Computed values

According to Stillinger-Weber (force field), CdZn3Se4 in P-43m has a volume of 23.9 Å³/atom.

At the r2SCAN+D3(BJ) level, Na2Nb2O3Te3 in R3m (remark: doubtful: it includes the strain energy of another functional's geometry) shows an energy of formation of -1.30 eV/atom.

According to PBEsol, NbN (niobium nitride) in I4₁md (remark: without LO-TO splitting) has a top optical phonon of 587 cm-1.

According to PBE+D3, InBNP in P3m1 has a lowest optical phonon at the zone centre (negative if imaginary) of 130.9 cm⁻¹.

At the r²SCAN level, Ta4FeTe4Se4 in F-43m (remark: not the ground state) shows a largest spin moment on one atom of 3.267 μB.

According to PBE, In2AlBZrO6 in R3m has a volume of 15.3 Å³/atom.

At the revTPSS level, GeZnO2 in P4mm (at 6 GPa) shows a calculated band gap of 1.02 eV.

At the PBE level, MoTiN₂ in P4/mmm shows a density of states within about 0.2 eV of the Fermi level of 0.602 states/eV per atom and a mean Fermi velocity of 5.201 10⁵ m/s.

At the PBEsol level, GaAlB2N4 in P3m1 (-0.75% biaxial strain in the (0001) plane) shows a hole mass (harmonic mean over directions) of 1.091 m_e, an energy relative to the unstrained cell of 1.819 meV/atom and a mean in-plane stress, positive in tension of -4.434 GPa.

At the PET-OMAD-S (machine-learned potential) level, Sn (tin) in R3̄ shows a volume of 30.5 Å³/atom. As measured, Sn (I41/amd) has a volume of 27.06 Å³/atom (298 K, diffraction).

At the PBE level, rhombohedral potassium niobate in R3m shows a volume of 13.4 Å³/atom. In experiments on KNbO3 (P4mm), the volume is 12.98 Å³/atom (diffraction).

According to PBE+D3(BJ), GaIn3O6 in Pm (+3% uniaxial strain along [100]) has a mean electron mass of 0.16 m_e.

At the PBE level, HfWO₄ in Cmmm (+1.2% biaxial strain parallel to (001)) shows a longest distance from W to its first shell of neighbours of 2.075 Å and a strain normal to the (001) plane of -1.346 %.

At the BLYP level, ZnCd₄SeS₄ in Cm (under uniaxial strain of +2.4% in the [010] direction) shows an energy relative to the unstrained cell of 2.340 meV/atom and a uniaxial stress, positive in tension of 1.169 GPa.

According to PET-MAD-S 1.6+D3(BJ) (machine-learned potential), cubic perovskite HgCsF₃ has a volume of 19.1 Å³/atom. In the lab, it shows a volume of 19.09 Å³/atom (diffraction).

According to r²SCAN, Zr₂CaBaO₆ in P4/mmm has an energy of formation of -3.55 eV/atom.

At the PBE0 level, PbTiSr₂O₆ in P4/mmm (at 6 gigapascals) shows a calculated band gap of 2.18 eV.

According to LDA, antifluorite potassium telluride has a volume of 41.7 Å³/atom. Measurements on it find a volume of 45.15 Å³/atom (diffraction).

According to PET-OMat-S (machine-learned potential), Sn₅SSe₂Te₂ in Imm2 (+3% biaxial strain parallel to (100)) has a volume of 30.8 Å³/atom.

At the PBEsol level, Cr₂Hf₅WN₈ in Cm (remark: not the ground state) shows a volume of 10.7 Å³/atom.

According to PBE, MnLiP₂ in P2₁/c has a net moment of 0.00 μB/atom.

According to SevenNet-l3i5 (machine-learned potential), PbCdSSe in P4/mmm has an elastic constant C44 of 18.66 GPa, a Poisson's ratio (Hill average) of 0.299, a longitudinal speed of sound in a polycrystal of 3.640 km/s, a transverse speed of sound in a polycrystal of 1.950 km/s and an elastic Debye temperature of 219.8 K.

At the PBEsol level, CuAu-I ordered GaInAs₂ shows a volume of 25.5 Å³/atom.

At the PBEsol level, Ge₅C₃ in P3m1 (at 12 gigapascals) shows a volume of 12.4 Å³/atom.